triclinic Fe<sub>38</sub>O<sub>39</sub> (#2); r²SCAN+U; calculated density 5.77 g/cm³; signed distance to the hull of all other phases (positive above) 26 meV/atom
tetragonal Ba<sub>3</sub>Nb<sub>2</sub>O<sub>7</sub> (#139); r2SCAN; net magnetization 0.00 μB per atom
rock-salt barium oxide; r2SCAN; incompressibility 76 GPa; vs expt.: bulk modulus 66.2 GPa (halite, 298 K, isothermal, K' fixed at 5.7)
Ni(NH3)2C2O4 (C2/c); r²SCAN+rVV10; mean atomic volume 9.8 Å³/atom; vs expt.: volume 10.17 Å³/atom (293 K, diffraction)
tetragonal CrCuO<sub>6</sub>Te (#102); r2SCAN; calculated density 6.07 g/cm³; signed distance to the hull of all other phases (positive above) 20 meV/atom; atomization energy per atom 4.31 eV atom⁻¹
monoclinic Li<sub>4</sub>Nb<sub>2</sub>Ni<sub>3</sub>O<sub>16</sub>Ti<sub>3</sub> (#8); r²SCAN+U; shear modulus 67 GPa; E 173 GPa
tetragonal Be<sub>2</sub>P<sub>2</sub>Sr (#139); LAK; mean atomic volume 17.1 Å³/atom
cubic ScTc<sub>2</sub>W (#225), (221) surface plane; r2SCAN; surface energy γ 2.76 J m-2